TASK predicts that AlSiTe3 (C2/m) (+1.5% biaxial strain parallel to (001)) has a computed E_g (direct) of 2.220 eV.
In experiments on unstrained TeO2 (alpha-TeO2 (paratellurite), P41212), the smallest direct gap is 3.79 eV (powder, diffuse reflectance spectroscopy). MVS predicts that TeO2 (tellurium dioxide) (Fdd2) (sheared by +1.5% between the [100] and [010] axes) has a computed E_g (direct) of 4.724 eV.
r²SCAN0 predicts that Al2MgGeN4 (Pm) has a computed E_g (direct) of 4.730 eV.
PBE0+SOC predicts that Al2GeS (I-42d) has a computed E_g (direct) of 2.775 eV, a Voigt–Reuss–Hill shear modulus of 37.36 GPa, a Hill-averaged Young's modulus of 94.91 GPa, an elastic stiffness coefficient c11 of 98.84 GPa, an elastic stiffness coefficient c12 of 56.28 GPa and an elastic stiffness coefficient c13 of 50.12 GPa.
SOGGA11-X predicts that NaCsH2I4 (I422) has a computed E_g (direct) of 5.438 eV.
DFT (PBEsol) predicts that Al5PSb4 (I-4) (+2.4% biaxial strain in the (001) plane, other dimensions held) has a computed E_g (direct) of 1.292 eV.
In the lab, ThO2 (Fm-3m) at ambient pressure shows a band gap of 5.75 eV. HSE06 hybrid DFT predicts that fluorite thorium dioxide (at a pressure of 6 GPa) has a computed E_g (direct) of 6.294 eV.
HSE06 hybrid DFT predicts that PbB2GeO6 (R-3) has a computed E_g (direct) of 6.040 eV.
HLE16 predicts that Sr4N2HI (R-3m) (cell parameters taken from Ba4N2HI) has a computed E_g (direct) of 2.689 eV.
HSE06 hybrid DFT predicts that GaAuTe2 (I-42d) has a computed E_g (direct) of 0.267 eV.
HSE06 hybrid DFT predicts that Ga2Sc2LaN5 (R-3m) has a computed E_g (direct) of 1.602 eV.
r2SCAN meta-GGA gives Al2GaIn3P6 (P3m1) a computed E_g (direct) of 1.287 eV.
DD-RSH-CAM predicts that TlKI2 (R3m) (+4.5% axial strain in the [11-20] direction) has a computed E_g (direct) of 4.510 eV.
HSE06 hybrid DFT gives 2H-tungsten ditelluride (P63/mmc) a computed E_g (direct) of 1.342 eV.
HSE06 hybrid DFT predicts that Li2ScTlS2Se2 (P1) (-1.5% uniaxial strain along [010]) has a computed E_g (direct) of 2.854 eV, a total energy per atom referenced to zero strain of 0.354 meV/atom and a longitudinal stress in uniaxial tension (+) or compression (−) of -0.292 GPa.
r2SCAN meta-GGA predicts that ellisite (Tl3AsS3) (R3m) has a computed E_g (direct) of 1.415 eV.